Computed values

Crystal & Space group & System & Functional & Remark & Result & measured \\
\hline
δ-TiH2 & Fm-3m & - & SevenNet-l3i5 (machine-learned potential) & doubtful: the cell is unstable against strain in DFT & elastic stiffness c11 158.3 GPa; elastic stiffness c12 162.6 GPa; elastic stiffness c44 27.65 GPa & - \\
Ru & Im-3m & - & DFT-PBE & doubtful: the cell is unstable against strain in DFT & elastic stiffness c11 52.43 GPa; elastic stiffness c12 396.3 GPa; elastic stiffness c44 180.6 GPa & - \\
intermetallic AgCuSn & I4mm & - & PET-OMAD-S (machine-learned potential) & - & elastic stiffness c11 80.33 GPa; elastic stiffness c12 91.73 GPa; elastic stiffness c13 85.16 GPa; elastic stiffness c33 158.1 GPa; elastic stiffness c44 24.90 GPa & - \\
intermetallic LaHgGa & P-6m2 & - & SevenNet-0 (machine-learned potential) & - & elastic stiffness c11 74.37 GPa; elastic stiffness c12 78.00 GPa; elastic stiffness c13 42.63 GPa; elastic stiffness c33 45.49 GPa; elastic stiffness c44 14.89 GPa & - \\
Mo$_{3}$RuCo$_{2}$Si$_{3}$ (molybdenum ruthenium cobalt silicide) & P3m1 & - & PET-OMat-S (machine-learned potential) & - & elastic stiffness c11 261.2 GPa; elastic stiffness c12 155.1 GPa; elastic stiffness c13 145.1 GPa; elastic stiffness c33 286.1 GPa; elastic stiffness c44 -40.25 GPa & - \\
AgFeAsCl & R3m & - & MACE-MPA-0 (machine-learned potential) & not the ground state; doubtful: it relaxed to a cell whose proportions differ from the given one's by over 8% & elastic stiffness c11 62.97 GPa; elastic stiffness c12 24.35 GPa; elastic stiffness c13 15.14 GPa; elastic stiffness c33 44.25 GPa; elastic stiffness c44 -10.82 GPa & - \\
CdSnSTe & R3m & - & PET-OMat-S (machine-learned potential) & - & elastic stiffness c11 61.73 GPa; elastic stiffness c12 33.20 GPa; elastic stiffness c13 17.80 GPa; elastic stiffness c33 29.44 GPa; elastic stiffness c44 0.45 GPa & - \\
ScAlB2N4 & R3m & - & PET-OMAD-S (machine-learned potential) & - & elastic stiffness c11 333.9 GPa; elastic stiffness c12 159.9 GPa; elastic stiffness c13 106.5 GPa; elastic stiffness c33 602.3 GPa; elastic stiffness c44 -28.42 GPa & - \\
PbMnPAs & P3m1 & - & MACE-MPA-0 (machine-learned potential) & - & elastic stiffness c11 29.01 GPa; elastic stiffness c12 32.49 GPa; elastic stiffness c13 12.44 GPa; elastic stiffness c33 43.45 GPa; elastic stiffness c44 8.76 GPa & - \\
Hf$_{3}$P$_{2}$S$_{3}$ & P-62m & - & PET-MAD-S 1.6 (machine-learned potential) & - & elastic stiffness c11 245.6 GPa; elastic stiffness c12 122.8 GPa; elastic stiffness c13 20.93 GPa; elastic stiffness c33 167.6 GPa; elastic stiffness c44 -84.90 GPa & - \\
rutile SnO$_{2}$ & P4$_{2}$/mnm & - & PET-OMat-S (machine-learned potential) & - & elastic stiffness c11 53.77 GPa; elastic stiffness c12 293.4 GPa; elastic stiffness c13 126.8 GPa; elastic stiffness c33 370.6 GPa; elastic stiffness c44 85.83 GPa & C11 = 261.7 GPa (single crystal), C12 = 177.2 GPa (single crystal), C13 = 156 GPa (single crystal, ultrasonic pulse superposition), C33 = 449.6 GPa (cassiterite (rutile structure), 298 K), C44 = 103.1 GPa (cassiterite (rutile structure), 298 K) \\
CsLiSnN$_{2}$ (cesium lithium tin nitride) & P-4m2 & - & PET-OMat-S (machine-learned potential) & - & elastic stiffness c11 106.9 GPa; elastic stiffness c12 28.98 GPa; elastic stiffness c13 22.05 GPa; elastic stiffness c33 79.29 GPa; elastic stiffness c44 -5.21 GPa & - \\
intermetallic Mo$_{2}$NiCo & P3m1 & - & MACE-MPA-0 (machine-learned potential) & - & elastic stiffness c11 193.5 GPa; elastic stiffness c12 254.9 GPa; elastic stiffness c13 123.2 GPa; elastic stiffness c33 280.8 GPa; elastic stiffness c44 -28.73 GPa & - \\
Ag$_{2}$CaSiO$_{4}$ & I-42m & - & SevenNet-0 (machine-learned potential) & - & elastic stiffness c11 120.7 GPa; elastic stiffness c12 68.96 GPa; elastic stiffness c13 39.12 GPa; elastic stiffness c33 170.8 GPa; elastic stiffness c44 13.25 GPa & - \\
Ti & Im-3m & - & DFT-PBE & doubtful: the cell is unstable against strain in DFT & elastic stiffness c11 90.19 GPa; elastic stiffness c12 113.1 GPa; elastic stiffness c44 38.90 GPa & - \\
intermetallic Cr$_{3}$In$_{2}$ & R-3m & - & PET-OMat-S (machine-learned potential) & - & elastic stiffness c11 97.96 GPa; elastic stiffness c12 140.1 GPa; elastic stiffness c13 72.54 GPa; elastic stiffness c33 191.9 GPa; elastic stiffness c44 28.34 GPa & - \\
YPS4 & I-4 & on the lattice of InPS4 & PET-OMAD-S (machine-learned potential) & - & elastic stiffness c11 39.06 GPa; elastic stiffness c12 26.50 GPa; elastic stiffness c13 23.32 GPa; elastic stiffness c33 11.71 GPa; elastic stiffness c44 -9.64 GPa & - \\
InAs$_{2}$AlN$_{4}$ & P3m1 & - & PET-OMAD-S (machine-learned potential) & - & elastic stiffness c11 166.7 GPa; elastic stiffness c12 164.4 GPa; elastic stiffness c13 78.74 GPa; elastic stiffness c33 182.0 GPa; elastic stiffness c44 38.25 GPa & - \\
VNiP (vanadium nickel phosphide) & F-43m & - & SevenNet-l3i5 (machine-learned potential) & - & elastic stiffness c11 254.0 GPa; elastic stiffness c12 184.5 GPa; elastic stiffness c44 -11.73 GPa & - \\
Na2TaNbO6 & R-3 & - & MACE-MPA-0+D3(BJ) (machine-learned potential) & - & elastic stiffness c11 264.3 GPa; elastic stiffness c12 84.56 GPa; elastic stiffness c13 87.12 GPa; elastic stiffness c33 235.1 GPa; elastic stiffness c44 -0.10 GPa & - \\
SnCdO$_{2}$ (tin cadmium oxide) & P4mm & lattice parameters set to SnZnO$_{2}$ values & PBE+D3(BJ) & - & elastic stiffness c11 48.09 GPa; elastic stiffness c12 78.76 GPa; elastic stiffness c13 19.50 GPa; elastic stiffness c33 36.66 GPa; elastic stiffness c44 -29.80 GPa & - \\
PbSnAsBi & R3m & - & PET-MAD-S 1.6 (machine-learned potential) & - & elastic stiffness c11 35.65 GPa; elastic stiffness c12 48.72 GPa; elastic stiffness c13 21.20 GPa; elastic stiffness c33 28.99 GPa; elastic stiffness c44 7.22 GPa & - \\
intermetallic AgPd$_{2}$AuSn$_{2}$ & P3m1 & - & MACE-MPA-0 (machine-learned potential) & - & elastic stiffness c11 126.2 GPa; elastic stiffness c12 97.18 GPa; elastic stiffness c13 73.05 GPa; elastic stiffness c33 112.5 GPa; elastic stiffness c44 9.77 GPa & - \\
AgAuRe2O8 & I-4 & - & MACE-MPA-0+D3(BJ) (machine-learned potential) & doubtful: it relaxed to a cell whose proportions differ from the given one's by over 8% & elastic stiffness c11 64.82 GPa; elastic stiffness c12 48.73 GPa; elastic stiffness c13 51.23 GPa; elastic stiffness c33 57.05 GPa; elastic stiffness c44 6.02 GPa & - \\
CdZnAsBr & R3m & - & PBEsol+D3 & doubtful & elastic stiffness c11 73.13 GPa; elastic stiffness c12 80.43 GPa; elastic stiffness c13 18.93 GPa; elastic stiffness c33 39.02 GPa; elastic stiffness c44 6.22 GPa & - \\
cubic Ag$_{2}$O & - & - & DFT-PBEsol & - & elastic stiffness c11 89.37 GPa; elastic stiffness c12 87.19 GPa; elastic stiffness c44 -2.05 GPa & - \\
Ta5CrN6 & P-31m & - & SevenNet-l3i5 (machine-learned potential) & - & elastic stiffness c11 441.4 GPa; elastic stiffness c12 204.9 GPa; elastic stiffness c13 138.0 GPa; elastic stiffness c33 696.2 GPa; elastic stiffness c44 -170.7 GPa & - \\
MoMg & Pm-3m & - & DFT-PBEsol & doubtful: the cell is unstable against strain in DFT & elastic stiffness c11 -26.26 GPa; elastic stiffness c12 192.2 GPa; elastic stiffness c44 83.09 GPa & - \\
W$_{4}$C$_{3}$ (tungsten carbide) & R-3m & - & MACE-MPA-0 (machine-learned potential) & - & elastic stiffness c11 450.1 GPa; elastic stiffness c12 234.2 GPa; elastic stiffness c13 285.7 GPa; elastic stiffness c33 490.1 GPa; elastic stiffness c44 -13.47 GPa & - \\
TiMoCSi & R3m & - & PET-OMat-S (machine-learned potential) & - & elastic stiffness c11 240.9 GPa; elastic stiffness c12 121.7 GPa; elastic stiffness c13 150.2 GPa; elastic stiffness c33 259.1 GPa; elastic stiffness c44 -4.53 GPa & - \\
CaHgBiF (calcium mercury bismuth fluoride) & P4/nmm & - & PET-MAD-S 1.6 (machine-learned potential) & doubtful: it relaxed to a cell whose proportions differ from the given one's by over 8% & elastic stiffness c11 -59.41 GPa; elastic stiffness c12 158.7 GPa; elastic stiffness c13 32.93 GPa; elastic stiffness c33 42.69 GPa; elastic stiffness c44 -109.2 GPa & - \\
Li$_{5}$SbO & F-43m & - & MACE-MPA-0 (machine-learned potential) & - & elastic stiffness c11 55.30 GPa; elastic stiffness c12 14.61 GPa; elastic stiffness c44 -6.84 GPa & - \\